Simulation summary

- Sb₂Se₃, point defect V_{Se}× (3-fold site) in a sheet, periodic cell with 35 atoms: HSE06@PBE calculated largest energy gap near the Fermi level 0.641 eV, calculated HOMO-LUMO energy gap ΔEHL 0.641 eV
- ordered Mg₀.₈Zn₀.₂S (space group C2/m): HSE06@PBE calculated largest energy gap near the Fermi level 2.902 eV, calculated HOMO-LUMO energy gap ΔEHL 2.902 eV
- YLuO₃ (space group R32), point defect V_{O}× (site 2 of 2), periodic cell with 30 atoms: DFT-HSE06 calculated largest energy gap near the Fermi level 3.304 eV, calculated HOMO-LUMO energy gap ΔEHL 2.182 eV
- ordered Ge₀.₂₅Si₀.₇₅ (space group P3m1), point defect As_{Si} (site 5 of 9), 1/27 substitution: DFT-HSE06 calculated largest energy gap near the Fermi level 0.702 eV, calculated HOMO-LUMO energy gap ΔEHL 0.000 eV, maximum spin magnetic moment on a single atom 0.031 μB
- ordered Ga₀.₂₅Al₀.₇₅N (space group Pm), point defect Sc_{Al} (site 2 of 6), 1/12 substitution: HSEsol calculated largest energy gap near the Fermi level 4.758 eV, calculated HOMO-LUMO energy gap ΔEHL 4.758 eV [measured: Ga0.25Al0.75N (alloy, P63mc): band gap = 5.2 eV (film, doped, 295 K, photoluminescence)]
- WSSe, sheet: HSEsol calculated largest energy gap near the Fermi level 2.431 eV, calculated HOMO-LUMO energy gap ΔEHL 2.431 eV
- LaYO₃ (space group P3m1), point defect Liᵢ×, periodic cell with 30 atoms: DFT-PBEsol (remark: doubtful) calculated largest energy gap near the Fermi level 3.461 eV
- InAlO3 (space group R3c), neutral O vacancy, 40-atom cell: HSE06@PBE calculated largest energy gap near the Fermi level 2.511 eV, calculated HOMO-LUMO energy gap ΔEHL 2.511 eV